First-principles data

Crystal	Symmetry	Method	Cell volume per atom [Å³/atom]	experiment
Ag3Au	No. 194	PET-MAD-S 1.6 (machine-learned potential)	17.6	-
zinc-blende Si0.5Ge0.5	-	LAK	22.2	-
ordered SnSe0.25S0.75	No. 221	PET-OMat-S (machine-learned potential)	25.7	-
ordered Ge0.5Si0.5O2	No. 5	MACE-MPA-0 (machine-learned potential)	16.5	-
WVCN	No. 160	MACE-MPA-0 (machine-learned potential)	9.5	-
HfGa2-type Al2Ti	-	EAM (force field)	16.6	Al2Ti (Cmmm): volume = 16.09 Å³/atom (diffraction)
RbNaF2	P4/mmm	AM05	19.1	-
ordered HfTe1.5S1.5	No. 6	PBE+D3(BJ)	23.7	-